- orthorhombic Na₂CsGe₂Cl₇ in No. 42: r2SCAN meta-GGA volume 28.1 Å³ per atom
- tetragonal CuNi₃Co₄ in No. 139: r2SCAN meta-GGA volume 10.8 Å³ per atom
- monoclinic MgBiLaSiO₆ in No. 4: r2SCAN meta-GGA volume 11.2 Å³ per atom
- trigonal Mg₃Si₂O₅Cl₄ in No. 157: r2SCAN+U+rVV10 volume 14.9 Å³ per atom
- hexagonal CrMoU₄ in No. 191: DFT-LDA volume 16.5 Å³ per atom
- triclinic Ti₃Lu₄O₁₂ in No. 2: r2SCAN meta-GGA volume 11.7 Å³ per atom
- orthorhombic B₂S₃ in No. 36: HSE06+D3 volume 14.5 Å³ per atom [observed: B2S3 (P21/c): volume = 20.04 Å³/atom (diffraction)]
- B3 AlAs: DFT (PBEsol) volume 22.9 Å³ per atom [observed: volume = 22.67 Å³/atom (diffraction)]
- Zn2PdAuO4 in P2/m: HSE06 hybrid DFT volume 12.9 Å³ per atom
- monoclinic SnSi₁₀N₁₄ in No. 11: r2SCAN meta-GGA volume 11.9 Å³ per atom
- cubic Zr₃Tl₄Te₈ in No. 213: r2SCAN+rVV10 volume 34.0 Å³ per atom
- VRh in Cmmm: r2SCAN meta-GGA volume 13.5 Å³ per atom [observed: VRh (P4/mmm): volume = 13.58 Å³/atom (diffraction)]
- tetragonal Lu₂PSe in No. 141: r2SCAN+rVV10 volume 21.3 Å³ per atom
- tetragonal Re₃W₅ in No. 115: r2SCAN meta-GGA volume 15.6 Å³ per atom
- HfRu2Ir2Ga3 in I-42d: r2SCAN+rVV10 volume 14.3 Å³ per atom
- tetragonal MgKAs in No. 129: r2SCAN meta-GGA volume 26.7 Å³ per atom
- rhombohedral HfScN₂ in No. 166: r2SCAN meta-GGA volume 11.5 Å³ per atom
- MgHf2CoNi2Sb2As in P3m1: r2SCAN meta-GGA volume 17.7 Å³ per atom
- monoclinic Ti₂LiN₃ in No. 12: r2SCAN meta-GGA volume 9.3 Å³ per atom
- cubic InCd₃KTe₅ in No. 198: HSE06 hybrid DFT volume 42.4 Å³ per atom
- rhombohedral AlGaF₆ in No. 148: r2SCAN meta-GGA volume 11.1 Å³ per atom
- cubic Ti₃Bi₃O₁₁ in No. 201: DFT (PBEsol) volume 11.6 Å³ per atom
- orthorhombic Pt₂SrAs₂ in No. 60: HSE06 hybrid DFT volume 21.9 Å³ per atom
- hexagonal ScBC in No. 194: r2SCAN meta-GGA volume 8.9 Å³ per atom